Computed values

r²SCAN gives ScTa6Nb2 in P-3m1, No. 164 (-2% uniaxial strain along [11-20]) a unit-cell parameter a of 4.718 Å, a unit-cell parameter c of 8.772 Å, a density of 13.13 g/cm^3, an avg. NN distance rNN of 2.811 Å, a d_min(Nb–first shell) of 2.767 Å and a longest Nb–neighbour distance in the first coordination sphere of 2.944 Å.
PBEsol gives UPt2Si2 in P4/nmm, No. 129 a unit-cell parameter a of 4.154 Å, a unit-cell parameter c of 9.770 Å, a density of 13.48 g/cm^3 and an avg. NN distance rNN of 2.549 Å. Measurements on it find a = 4.198, c = 9.69 Å (295 K, laboratory X-ray powder diffraction).
r²SCAN gives SrRhAg2F8 in I-4m2, No. 119 (at 6 GPa) a unit-cell parameter a of 5.388 Å, a unit-cell parameter c of 10.62 Å, a density of 6.014 g/cm^3, an avg. NN distance rNN of 2.179 Å, a d_min(Sr–first shell) of 2.420 Å and a longest Sr–neighbour distance in the first coordination sphere of 2.420 Å.
HSE06 gives hexagonal Al4SiC4 (-3% biaxial strain in the (0001) plane) a unit-cell parameter a of 3.171 Å, a unit-cell parameter c of 21.86 Å, a density of 3.212 g/cm^3, an avg. NN distance rNN of 1.910 Å, a d_min(Al–first shell) of 1.865 Å and a longest Al–neighbour distance in the first coordination sphere of 2.096 Å. As measured, unstrained Al4SiC4 (hexagonal, P63mc) has a density of 3.03 g/cm³. As measured, unstrained Al4SiC4 (hexagonal wurtzite-type Al4SiC4, P63mc) has a = 3.281, c = 21.704 Å (single crystal, XRD and TEM).
r2SCAN+D3(BJ) gives Se in Cmme (at 1.5 GPa) a unit-cell parameter a of 4.131 Å, a cell length b of 9.996 Å, a unit-cell parameter c of 5.272 Å, a density of 4.819 g/cm^3, an avg. NN distance rNN of 2.154 Å and a d_min(Se–first shell) of 2.154 Å. Experiment gives Se (phase not stated) at ambient pressure a density of 4.79 g/cm³ (given as specific gravity).
PBEsol gives Hf2ZrTiO8 in Pmm2, No. 25 a unit-cell parameter a of 3.936 Å, a cell length b of 6.329 Å, a unit-cell parameter c of 9.433 Å, a density of 4.410 g/cm^3 and an avg. NN distance rNN of 1.931 Å.
r²SCAN gives Pt3Ni4 in Immm (no spin) a unit-cell parameter a of 2.684 Å, a cell length b of 3.531 Å, a unit-cell parameter c of 18.64 Å, a density of 15.42 g/cm^3 and an avg. NN distance rNN of 2.566 Å.
r²SCAN gives In5AlB2N8 in P3m1 (at 3 GPa) a unit-cell parameter a of 3.270 Å, a unit-cell parameter c of 21.37 Å, a density of 6.164 g/cm^3, an avg. NN distance rNN of 1.883 Å and an average of the 4 shortest interatomic distances from the In site of 2.098 Å.
PBEsol predicts that NpP in P63/mmc, No. 194 has a unit-cell parameter a of 4.032 Å, a unit-cell parameter c of 6.036 Å, a density of 10.48 g/cm^3 and an avg. NN distance rNN of 2.774 Å.
HSE06 predicts that CdGa4P4Se in Cm, No. 8 has a unit-cell parameter a of 6.781 Å, a cell length b of 3.914 Å, a unit-cell parameter c of 16.57 Å, a density of 4.530 g/cm^3, an avg. NN distance rNN of 2.397 Å and a cell angle beta (conventional cell) of 97.85 degrees.
r²SCAN predicts that Sc4In3N7 in I4/mmm, No. 139 (at 6 GPa) has a unit-cell parameter a of 3.205 Å, a unit-cell parameter c of 31.82 Å, a density of 6.322 g/cm^3, an avg. NN distance rNN of 2.224 Å, a d_min(In–first shell) of 2.266 Å and a longest In–neighbour distance in the first coordination sphere of 2.330 Å.
PBEsol predicts that Co3Pt in I4/mmm, No. 139 (-1.5% uniaxial strain along [001]) has a unit-cell parameter a of 3.627 Å, a unit-cell parameter c of 14.19 Å, a density of 13.24 g/cm^3, an avg. NN distance rNN of 2.536 Å, a d_min(Co–first shell) of 2.535 Å and a longest Co–neighbour distance in the first coordination sphere of 2.565 Å.
HSE06 predicts that Sc3In3WO12 in R3, No. 146 has a unit-cell parameter a of 9.390 Å, a unit-cell parameter c of 8.853 Å, a density of 6.302 g/cm^3 and an avg. NN distance rNN of 2.003 Å.
r²SCAN predicts that HfRu2Cu in P4/mmm, No. 123 (at 12 GPa) has a unit-cell parameter a of 3.855 Å, a unit-cell parameter c of 3.734 Å, a density of 13.29 g/cm^3, an avg. NN distance rNN of 2.683 Å, a d_min(Ru–first shell) of 2.683 Å and a longest Ru–neighbour distance in the first coordination sphere of 2.726 Å.
HSE06+D3 predicts that ZrSnTe4 in Cmc21, No. 36 (+2.25% uniaxial strain along [010]) has a unit-cell parameter a of 4.049 Å, a cell length b of 17.00 Å, a unit-cell parameter c of 11.33 Å, a density of 6.136 g/cm^3, an avg. NN distance rNN of 2.815 Å and a d_min(Te–first shell) of 2.715 Å.
r2SCAN+rVV10 predicts that orthorhombic SnSe in Pnma, No. 62 (-0.75% uniaxial strain along [001]) has a unit-cell parameter a of 11.61 Å, a cell length b of 4.142 Å, a unit-cell parameter c of 4.538 Å, a density of 6.015 g/cm^3, an avg. NN distance rNN of 2.754 Å and a d_min(Se–first shell) of 2.754 Å. In experiments on SnSe (Pnma), a = 11.516, b = 4.151, c = 4.446 Å (295 K, powder XRD, on the paper's own axes). In experiments on unstrained SnSe (Pnma), the density is 6.179 g/cm³ (273 K).
r²SCAN predicts that TaNbZn4Tl2 in P4/mmm, No. 123 (+0.5% biaxial strain in the (110) plane) has a unit-cell parameter a of 4.125 Å, a unit-cell parameter c of 16.17 Å, a density of 11.40 g/cm^3, an avg. NN distance rNN of 2.883 Å, a d_min(Ta–first shell) of 2.879 Å and a longest Ta–neighbour distance in the first coordination sphere of 2.929 Å.
r²SCAN predicts that Mn2AlB2 MAB phase (+2.4% biaxial strain in the (001) plane) has a unit-cell parameter a of 2.937 Å, a cell length b of 11.30 Å, a unit-cell parameter c of 2.787 Å, a density of 5.687 g/cm^3, an avg. NN distance rNN of 2.026 Å and a d_min(B–first shell) of 1.773 Å. Experiment gives Mn2AlB2 (Cmmm) a = 2.922, b = 11.072, c = 2.897 Å (powder XRD, on the paper's own axes).
r²SCAN gives InGa3N3Sb in Cm (+2.4% biaxial strain in the (001) plane) a unit-cell parameter a of 15.45 Å, a cell length b of 3.491 Å, a unit-cell parameter c of 6.233 Å, a density of 5.309 g/cm^3, an avg. NN distance rNN of 2.028 Å and a d_min(In–first shell) of 2.163 Å.
HSE06 gives In3Al3P4As2 in P3m1, No. 156 a unit-cell parameter a of 4.058 Å, a unit-cell parameter c of 19.95 Å, a density of 4.080 g/cm^3, an avg. NN distance rNN of 2.456 Å, a d_min(As–first shell) of 2.439 Å and a longest As–neighbour distance in the first coordination sphere of 2.561 Å.
r²SCAN predicts that Sn3Sb4 in P-43m, No. 215 (at 2 GPa) has a unit-cell parameter a of 6.144 Å, a density of 6.036 g/cm^3, an avg. NN distance rNN of 2.833 Å and an average of the 3 shortest interatomic distances from the Sb site of 2.833 Å.
PBEsol gives CuTiO3 in P-1, No. 2 a unit-cell parameter a of 4.877 Å, a cell length b of 5.104 Å, a unit-cell parameter c of 5.221 Å, a density of 5.061 g/cm^3 and an avg. NN distance rNN of 1.883 Å.
r²SCAN gives PtPdGeSi in Pm (+2% uniaxial strain along [001]) a unit-cell parameter a of 5.686 Å, a cell length b of 3.546 Å, a unit-cell parameter c of 6.236 Å, a density of 10.62 g/cm^3, an avg. NN distance rNN of 2.463 Å and a d_min(Pt–first shell) of 2.401 Å.
HSE06 predicts that CsAs4N3O6 in P6/mmm, No. 191 has a unit-cell parameter a of 5.257 Å, a unit-cell parameter c of 10.58 Å, a density of 3.740 g/cm^3, an avg. NN distance rNN of 1.775 Å, a d_min(Cs–first shell) of 3.338 Å and a longest Cs–neighbour distance in the first coordination sphere of 3.338 Å.